Calculated properties

rhombohedral HfSnO4 [R-3m] was studied in r2SCAN, where its formation energy per atom equals -2.73 eV/atom.
2H-SiC [P63mc] (uniaxially strained by -1.5% along [0001]) was studied in PBEsol (remark: without LO-TO splitting), where its ω_max(Γ) equals 849 1/cm. When unstrained SiC (3-layer polytype, F-43m) is measured, the highest zone-centre phonon is 795 cm⁻¹ (Raman).
hexagonal LuCo4B [P6/mmm] was studied in PBEsol, where its formation energy per atom equals -0.34 eV/atom.
tetragonal LaPt2Si2 [P4/nmm] (+2.4% shear, axes [001] and [110]) was studied in PET-MAD-S 1.6 (machine-learned potential), where its strain energy equals 2.052 meV atom⁻¹ and its shear stress τ equals 1.480 GPa.